HfSn2O6 [P-31m] by evGW0@PBEsol → theoretical lowest direct band-gap energy E_dir 4.783 eV
AuZrPO5 [C2/c], on the lattice of AgZrPO5 by HSE06 → theoretical energy gap 3.54 eV
EuLi4P3 [P4/mmm, no. 123] by HSE06 → elastic modulus C13 20.53 GPa, elastic modulus C33 72.24 GPa, elastic modulus C44 41.79 GPa, maximum local spin moment 6.853 μB, VRH Poisson's ratio 0.183, longitudinal wave velocity of the polycrystalline aggregate 5.217 km s⁻¹
Ag4InBi [F-43m, no. 216] by SevenNet-l3i5 (machine-learned potential) (remark: without LO-TO splitting) → maximum zone-center phonon frequency (no LO-TO splitting) 197 cm-1
W3PtS6Se2 [P3m1, no. 156], on the lattice of Zr3PtS6Se2 by HSE06 → electronic DOS in a window of about ±0.4 eV centered on the Fermi energy 0.324 states/eV per atom
beta-Li3TaO4, at 10 GPa by HSE06 → theoretical energy gap 6.06 eV [observed: Li3TaO4 (C2/c) at ambient pressure: smallest direct gap = 4.85 eV (diffuse reflectance)]
Ta2Fe3Co [P63/mmc, no. 194] by MACE-MPA-0 (machine-learned potential) (remark: without LO-TO splitting) → maximum zone-center phonon frequency (no LO-TO splitting) 276 cm-1
GaCoF6 [R-3] by r2SCAN+rVV10 → average volume per atom 11.2 Å³ per atom
Ni9InSn2 [P4/mmm, no. 123] by r2SCAN → electronic DOS in a window of about ±0.4 eV centered on the Fermi energy 0.747 states/eV per atom, spin polarisation near the Fermi level -29.13 %, maximum local spin moment 0.323 μB
IrCo6Pt [P-6m2, no. 187] by MACE-MPA-0 (machine-learned potential) → polycrystalline shear modulus in the Voigt-Reuss-Hill approximation 106.9 GPa, Hill-averaged Young's modulus 276.6 GPa, elastic modulus C11 381.8 GPa, elastic modulus C12 165.3 GPa, elastic modulus C13 126.3 GPa, elastic modulus C33 413.8 GPa
MnB2 [P6/mmm] by r2SCAN (remark: not the ground state) → electronic DOS in a window of about ±0.2 eV centered on the Fermi energy 0.400 states/eV per atom, Fermi-surface average of vF 3.466 10⁵ m/s, spin polarisation near the Fermi level 51.26 %, maximum local spin moment 2.973 μB [observed: ordered moment = 2.6 μB (for Mn, 77 K)]
Mn2Rh3Sb [P-3m1], -3% biaxial strain in the (0001) plane by AM05 → theoretical energy gap 0.00 eV
Al2PSb [P1, no. 1] by HSE06 → crystal density 3.496 g/cm³, average nearest-neighbor distance 2.447 angstrom, cell parameter a 7.107 angstrom, unit cell dimension b 7.117 angstrom, c lattice constant 8.227 angstrom
Ag2Al [Pnma] by LAK → electronic DOS in a window of about ±0.4 eV centered on the Fermi energy 0.240 states/eV per atom
Ti4Ag3Au5 [I4mm, no. 107], I4mm order with 60% unlike pairs by vdW-DF3-opt2 → theoretical energy gap 0.00 eV
γ-TiAl, +2.25% uniaxial strain along [110], other dimensions held by EAM (force field) → strain energy 2.308 meV/atom, stress along the uniaxial loading direction (positive for tension) 1.682 GPa
AgCuAl2S4 [I-42m, no. 121], at 10 GPa by PBEsol → theoretical energy gap 1.74 eV
NiSi2 [Fm-3m, no. 225], -0.75% biaxial strain in the (001) plane by PBEsol → average volume per atom 13.0 Å³ per atom [observed: unstrained NiSi2 (Fm-3m): volume = 13.17 Å³/atom (diffraction)]
In2O3 [C2/m, no. 12], -3% biaxial strain in the (001) plane by PBEsol → theoretical energy gap 0.77 eV [observed: unstrained In2O3 (Ia-3): band gap = 2.72 eV (single crystal, indirect, optical absorption)]
Sn3STe2 [Cm, no. 8] by r2SCAN → crystal density 5.838 g/cm³, cell parameter a 7.913 angstrom, unit cell dimension b 4.370 angstrom, c lattice constant 10.59 angstrom, conventional-cell β 91.50 °, mean first-shell distance at the Sn site 3.117 angstrom
Mg2Pt9Ni [P4/mmm, no. 123] by PBEsol → average volume per atom 14.6 Å³ per atom
Ga3Se3S [R-3m, no. 166] by r2SCAN (remark: doubtful: two programs disagree under PBEsol) → crystal density 5.237 g/cm³
C12H16CdN2O8 [C2/m, no. 12], at 3 GPa by DSH → theoretical energy gap 6.18 eV
Y4N2STe2 [C2/m], +1.6% uniaxial strain along [001], other dimensions held by PBEsol → theoretical energy gap 0.61 eV